| Crystal | Space group | Functional | Remark | Result | measured |
|---|---|---|---|---|---|
| C17H15BrN2O3 | P-1 | HSE | - | computed minimum direct energy gap 4.60 eV; computed band gap with SOC 4.57 eV | - |
| TiGdNaO4 | Pbcm | r²SCAN | - | computed minimum direct energy gap 3.00 eV | - |
| SrGe7P12 | R-3 | HSE | - | computed minimum direct energy gap 1.70 eV; computed band gap with SOC 1.57 eV | - |
| tellurium dioxide | Fdd2 | HSE | - | computed minimum direct energy gap 5.18 eV; computed band gap with SOC 4.35 eV; computed minimum vertical band gap in the presence of SOC 4.95 eV | TeO2 (alpha-TeO2 (paratellurite), P41212): smallest direct gap = 3.79 eV (powder, diffuse reflectance spectroscopy); TeO2 (α, P41212): optical gap = 3.75 eV |
| stannite InZn2CuS4 | - | HSE | - | computed minimum direct energy gap 2.05 eV; computed band gap with SOC 2.03 eV | - |
| Cs4HTeI | I4mm | HSE | - | computed minimum direct energy gap 2.90 eV; computed band gap with SOC 2.67 eV; computed minimum vertical band gap in the presence of SOC 2.67 eV | - |
| ZrSm2Cs2S6 | C2/m | HSE | 4f levels left out | computed minimum direct energy gap 3.03 eV | - |
| BiCsO3 | R-3 | r²SCAN | - | computed minimum direct energy gap 1.74 eV; computed band gap with SOC 1.61 eV | - |
| silver metaborate | I-42d | HSE | - | computed minimum direct energy gap 3.34 eV; computed band gap with SOC 2.81 eV | - |
| VSnMgF6 | P-31c | HSE | - | computed minimum direct energy gap 3.18 eV; computed band gap with SOC 3.05 eV | - |
| CsPb2VBr8 | P-1 | HSE | - | computed minimum direct energy gap 2.53 eV; computed band gap with SOC 2.45 eV | - |
| AlAm2H7 | C2/c | HSE | - | computed minimum direct energy gap 0.85 eV | - |
| CoCs5O2Te | P4/mmm | HSE | - | computed minimum direct energy gap 1.93 eV; computed band gap with SOC 1.89 eV | - |
| VLaCa2N4 | Pmn2_1 | HSE | - | computed minimum direct energy gap 2.77 eV; computed band gap with SOC 2.76 eV | - |
| NaCl-type holmium nitride | - | HSE | 4f levels left out | computed minimum direct energy gap 1.36 eV | HoN (Fm-3m): smallest direct gap = 1.48 eV (film, optical spectroscopy) |
| Cu2Ba2Te2S | C2/m | HSE | - | computed minimum direct energy gap 1.69 eV; computed band gap with SOC 1.46 eV; computed minimum vertical band gap in the presence of SOC 1.55 eV | - |
| CsSnI2Cl | Cm | HSE | - | computed minimum direct energy gap 0.70 eV; computed band gap with SOC 0.42 eV; computed minimum vertical band gap in the presence of SOC 0.43 eV | - |
| VRh2O6 | P321 | HSE | - | computed minimum direct energy gap 0.30 eV | - |
| Cu2TeCl2 | P-1 | HSE | - | computed minimum direct energy gap 0.56 eV; computed band gap with SOC 0.47 eV; computed minimum vertical band gap in the presence of SOC 0.58 eV | - |
| VMnO4 | Pc | HSE | - | computed minimum direct energy gap 1.86 eV | - |
| CuNaCl4 | P2_1/c | HSE | - | computed minimum direct energy gap 1.85 eV; computed band gap with SOC 1.77 eV | - |
| LaSrO2At | P2_1/m | HSE | - | computed minimum direct energy gap 4.07 eV; computed band gap with SOC 3.32 eV; computed minimum vertical band gap in the presence of SOC 3.32 eV | - |
| MoW3Se6S2 | P3m1 | HSE | - | computed minimum direct energy gap 1.06 eV; computed band gap with SOC 0.79 eV; computed minimum vertical band gap in the presence of SOC 0.79 eV | - |
| Ba3Se2O6Br2 | C2/c | r²SCAN | - | computed minimum direct energy gap 4.66 eV | - |